DFT results

| compound | symmetry | case | method | remark | result | lab value |
|---|---|---|---|---|---|---|
| Co6NbTa | P4/mmm | - | DFT (PBEsol) | - | formation energy -0.24 eV per atom | - |
| MgCd3Hg3Te7 | R3m | - | PET-OMat-S (machine-learned potential) | - | lowest optical phonon at the zone centre (negative if imaginary) 14.36 cm⁻¹ | - |
| AlInSb2 | P-4m2 | - | DFT (PBEsol) | - | formation energy -0.09 eV per atom | - |
| TiPtSi | F-43m | -1.6% biaxial strain in the (001) plane | revPBE | - | energy relative to the unstrained cell 5.475 meV/atom; mean in-plane stress, positive in tension -3.137 GPa | - |
| PZT 50/50 | Fm-3m | - | DFT (r2SCAN) | - | volume 13.2 Å³ per atom | - |
| Al2O6SnZn | P-3m1 | (0001) plane strained biaxially by -2% | SevenNet-l3i5+D3(BJ) (machine-learned potential) | - | energy relative to the unstrained cell 8.953 meV/atom; mean in-plane stress, positive in tension -6.587 GPa | - |
| Al12Ta | Im-3 | - | DFT (PBEsol) | - | density 3.799 g/cm³; mean distance to the nearest neighbour 2.756 Å; lattice constant a 7.613 Å; mean distance from the Ta site to its 12 nearest neighbours 2.756 Å | - |
| ZrSnS4 | P-3m1 | on the lattice of TiSnS4 | hybrid DFT (HSE06) | - | calculated band gap 1.25 eV | - |
| AgLaOTe | P3m1 | - | DFT (PBE) | - | formation energy -1.49 eV per atom | - |
| tetragonal germanium disulfide | I-42d | - | hybrid DFT (HSE06) | - | calculated smallest direct gap 3.720 eV | - |
| ThCr2Si2-type KNi2Se2 | - | external pressure of 3 GPa | DFT (PBE) | - | change in volume -6.490 % | - |
| tungsten ditelluride | - | free-standing 2D crystal | DFT (r2SCAN) | - | mean distance to the nearest neighbour 2.729 Å; height between the outermost atoms 3.588 Å; lattice constant a 3.561 Å; mean distance from the Te site to its 3 nearest neighbours 2.729 Å | - |
| Ti2Nb2CN3 | I4/mmm | +3.6% shear strain between [110] and [001] | PET-MAD-S 1.6 (machine-learned potential) | - | energy relative to the unstrained cell 3.801 meV/atom; shear stress 3.328 GPa | - |
| CdHgSTe | R3m | (0001) plane strained biaxially by -3% | WC | - | calculated band gap 0.00 eV | - |
| CuPtTi2 | P4mm | - | MACE-MPA-0 (machine-learned potential) | - | lowest optical phonon at the zone centre (negative if imaginary) 121.9 cm⁻¹ | - |
| indium monotelluride | P6_3/mmc | - | PBE+D3(BJ) | - | volume 29.9 Å³ per atom | InTe (Fm-3m): volume = 29.22 Å³/atom (diffraction) |
| Au2HgSiTe4 | I-42m | - | DFT (PBEsol) | - | formation energy -0.03 eV per atom | - |
| Ba3ZrHf2O9 | P4/mmm | -3% uniaxial strain along [001] | DFT (LDA) | - | volume 13.8 Å³ per atom | - |
| Ga3N5Y2 | I4/mmm | with the lattice vectors of Y2Sc3N5 | DFT (r2SCAN) | - | lowest optical phonon at the zone centre (negative if imaginary) -288.4 cm⁻¹ | - |
| NbTaSiGe | Pmm2 | at 10 GPa | AM05 | - | density of states within about 0.2 eV of the Fermi level 0.353 states/eV per atom | - |
| zinc-blende GaN | F-43m | - | DFT (PBE) | doubtful: it includes the strain energy of another functional's geometry | energy relative to the wurtzite structure 5.68 meV/atom | - |
| GeO4Si | P321 | -1% axial strain in the [0001] direction | PET-MAD-S 1.6+D3(BJ) (machine-learned potential) | - | energy relative to the unstrained cell 0.939 meV/atom; uniaxial stress, positive in tension -1.859 GPa | - |
| VMo3Ge4Si4 | Imm2 | +2.4% biaxial strain in the (001) plane | SevenNet-0 (machine-learned potential) | - | volume 14.7 Å³ per atom | - |
| CsKClI | R3m | +2.25% shear strain between [1-100] and [0001] | DFT (PBE) | - | energy relative to the unstrained cell 0.589 meV/atom; shear stress 0.188 GPa | - |